DFT results

SnO2 (stannic oxide) (space group P4_2/mcm) / the Bethe-Salpeter equation (on r²SCAN's bands) / S1 exciton binding energy (BSE) 0.299 eV / singlet–triplet exchange splitting of the lowest exciton 102.6 meV / lowest bright exciton oscillator strength for optimally polarised light 1.3 per nm³ / total oscillator strength density of the lowest-lying bright exciton 0.89 per nm³ / energy spacing from the lowest singlet exciton (S1) to the first nondark one 0.000 meV / energy of the first bright exciton relative to the lowest singlet exciton 0.000 meV; vs observed: SnO2 (P42/mnm): exciton binding = 0.03 eV (from the exciton spectra)